DFT results

Q: What does GW (G0W0@PBEsol) give for S4 Sn1 Ti1 (P-3m1, No. 164)?
A: The theoretical E_g (direct) is 1.575 eV.

Task: estimate the optB86b-vdW result for Al1 As4 Ga3 (Amm2, No. 38) (+6.75% shear strain between [100] and [010]).
Answer: theoretical E_g (direct) 0.380 eV
Measurements on Ga0.75Al0.25As (alloy, F-43m) find a band gap of 1.81 eV (film, 300 K, direct, reflectivity).

Task: estimate the DFT-HSE06 result for PbV2O6 (lead metavanadate) (C2/m, No. 12) (+1.5% biaxial strain in the (001) plane).
Answer: theoretical E_g (direct) 3.359 eV
In the lab, unstrained PbV2O6 (Pnma) shows a band gap of 2.6 eV.

Task: estimate the HSEsol result for As1 Ba2 O6 Ta1 (Fm-3m, No. 225).
Answer: theoretical E_g (direct) 3.244 eV

Task: estimate the BLYP result for tetragonal lanthanum oxyfluoride.
Answer: theoretical E_g (direct) 4.557 eV

Task: estimate the WC result for Ge1 Si1 (P-3m1, No. 164) (+1.2% biaxial strain in the (0001) plane) (remark: doubtful: the gap is so narrow that the bands may be crossed or inverted).
Answer: theoretical E_g (direct) 0.048 eV

Q: What does DFT-PBEsol give for Cl1 F1 Na6 O8 Se2 (Fm-3m, No. 225) (on the lattice of Na6S2O8FCl)?
A: The theoretical E_g (direct) is 4.136 eV.

Task: estimate the DFT-HSE06 result for Pb4Sn2P2O13 (Imm2).
Answer: theoretical E_g (direct) 2.691 eV

Task: estimate the HSE06@PBE result for Al1 O6 Tl1 Zr2 (Amm2, No. 38).
Answer: theoretical E_g (direct) 4.164 eV

Task: estimate the DFT-HSE06 result for HfTiO4 (hafnium titanate) (I41md, No. 109).
Answer: theoretical E_g (direct) 4.160 eV

Q: What does vdW-DF-C09 give for O8 Si1 Zr3 (P2/m, No. 10) (at 10 GPa)?
A: The theoretical E_g (direct) is 2.645 eV.

Q: What does DFT-HSE06 give for ZnTe (F-43m)?
A: The theoretical E_g (direct) is 2.289 eV.
When ZnTe (F-43m) is measured, the band gap is 2.26 eV.

Task: estimate the DFT-HSE06 result for a sheet of Ge2NBr.
Answer: theoretical E_g (direct) 1.614 eV

Task: estimate the DFT-PBE result for HfZrTi2O8 (P2).
Answer: theoretical E_g (direct) 2.844 eV

Q: What does DFT-HSE06 give for Cl1 N1 Zn2 (P3m1, No. 156)?
A: The theoretical E_g (direct) is 1.111 eV.
Experimentally, Cl1 N1 Zn2 (Pna21) has a band gap of 3.21 eV.

Q: What does DFT-PBE give for Al5 In1 Sb6 (Cm, No. 8)?
A: The theoretical E_g (direct) is 0.722 eV.